Simulation summary

Formula	Space group	Method	Atomic volume [Å3/atom]	expt.
Eu2Pd6Cu	Fm-3m	DFT-r2SCAN	18	-
cubic ruthenium ditelluride	-	DFT-r2SCAN	22	volume 21.75 Å³/atom (diffraction)
hexagonal CoTi₃Zn₂Zr₃	P6̄2m	DFT-PBE	18	-
monoclinic F₄NiPd	P2₁/c	DFT-r2SCAN	11	-
perite (BiClO₂Pb)	-	DFT-r2SCAN	20	volume 19.49 Å³/atom (diffraction)
orthorhombic FeMnO₄	Imma	r2SCAN+U	11	-
cubic VF₃ (vanadium(III) fluoride)	Fd3̄m	r2SCAN+U+rVV10	17	VF3 (R-3c): volume 12.95 Å³/atom (diffraction)
monoclinic CeF₂O	P2₁/c	DFT-r2SCAN	13	-